{"formula": "CrMoN2", "sg": "P-3m1", "xc": "DFT-PBEsol", "remark": "doubtful", "cell volume per atom [Å³/atom]": 8.9}
{"formula": "ordered Al₀.₅Ga₀.₅P₀.₅As₀.₅", "sg": "Pmm2", "case": "1 + 1 superlattice", "xc": "DFT (LDA)", "cell volume per atom [Å³/atom]": 21.2}
{"formula": "Pt", "xc": "DFT-r2SCAN", "cell volume per atom [Å³/atom]": 15.4, "expt.": "volume = 15.08 Å³/atom (diffraction)"}
{"formula": "Sc₂ZrAs₂Se₂", "sg": "Pmmm", "xc": "DFT-PBEsol", "cell volume per atom [Å³/atom]": 21.9}